formula	space group	case	theory	remark	result	experiment
GaSnAgF₆	P3	-1.5% isotropic strain within the (0001) plane	r2SCAN+rVV10	-	energy relative to the unstrained cell 2.823 meV/atom; mean in-plane stress, positive in tension -1.883 GPa	-
wolframite-type nickel tungstate	-	pressurized to 8 GPa	DFT (r2SCAN)	-	volume 10.2 Å³/atom	NiWO4 (P2/c) at ambient pressure: volume 10.65 Å³/atom (diffraction)
33R-silicon carbide	R3m	pressurized to 4 GPa	DFT (PBEsol)	-	volume 10.2 Å³/atom	SiC (P3m1) at ambient pressure: volume 10.35 Å³/atom (diffraction)
indium oxide	Cmc2₁	-1.5% isotropic strain within the (001) plane	hybrid DFT (HSE06)	-	volume 19.2 Å³/atom	unstrained In2O3 (R-3c): volume 12.61 Å³/atom (diffraction)
GaIrNbLi	F4̄3m	-	vdW-DF-C09	-	hole mass (harmonic mean over directions) 0.243 m_e; shear modulus (Hill average) 89.60 GPa; Young's modulus (Hill average) 231.7 GPa; elastic constant C11 251.7 GPa; elastic constant C12 154.2 GPa	-
TeSe	P6₃mc	-	RPA@r2SCAN	doubtful: it includes the strain energy of another functional's geometry	formation energy 0.48 eV/atom	-
NiCoGe₂Si₂	R3m	-	DFT (PBEsol)	-	density of states within about 0.2 eV of the Fermi level 0.225 states/eV per atom	-
ZnHgSeTe	P4̄m2	-	PET-OMat-S (machine-learned potential)	-	volume 30.0 Å³/atom	-